Simulation summary

With PBEsol, we obtain for trigonal MgCdZn$_{2}$S$_{4}$ in #156 a V/N of 21.4 Å^3/atom.
With PBEsol, we obtain for tetragonal TiCrN$_{2}$ in #123 a V/N of 8.9 Å^3/atom.
With PET-OMAD-S (machine-learned potential), we obtain for Pb2SSe in P4mm a V/N of 27.1 Å^3/atom.
Calculations on orthorhombic PdNiSi$_{2}$ in #26 with PET-OMat-S (machine-learned potential) yield a V/N of 13.5 Å^3/atom.
Calculations on cubic MgAg$_{2}$ in #227 with WC yield a V/N of 19.0 Å^3/atom.
Experiment gives TiO2 (P42/mnm) a volume of 10.40 Å³/atom (diffraction). Calculations on alpha-PbO2-type titanium dioxide with r2SCAN yield a V/N of 10.2 Å^3/atom.
With SevenNet-l3i5+D3(BJ) (machine-learned potential), we obtain for trigonal CdHgBeTe$_{3}$ in #156 a V/N of 30.5 Å^3/atom.
Calculations on hexagonal Mo$_{3}$InSe$_{3}$ in #176 with PBEsol yield a V/N of 21.2 Å^3/atom.
When Al2O3 (R-3c) is measured, the volume is 8.47 Å³/atom (diffraction). With PET-OMAD-S (machine-learned potential), we obtain for Al2O3 in P3121 a V/N of 12.3 Å^3/atom.
Calculations on monoclinic MoReS$_{2}$Te$_{2}$ in #8 with PBE+D3(BJ) yield a V/N of 19.8 Å^3/atom.
Calculations on cubic Sc$_{4}$AlCu$_{3}$ in #229 with r2SCAN yield a V/N of 17.7 Å^3/atom.
Calculations on GeSn2SiO8 in P2/m with SevenNet-l3i5+D3(BJ) (machine-learned potential) yield a V/N of 10.5 Å^3/atom.
With SevenNet-l3i5 (machine-learned potential), we obtain for trigonal Ga$_{2}$AlP$_{2}$As in #156 a V/N of 21.6 Å^3/atom.
With LDA, we obtain for monoclinic Mg$_{3}$ZnCd$_{4}$S$_{8}$ in #6 a V/N of 22.5 Å^3/atom.
Calculations on Na2TaNbS6 in R3 with PBE yield a V/N of 21.9 Å^3/atom.
With PET-OMAD-S (machine-learned potential), we obtain for trigonal MgCdAsCl in #156 a V/N of 27.6 Å^3/atom.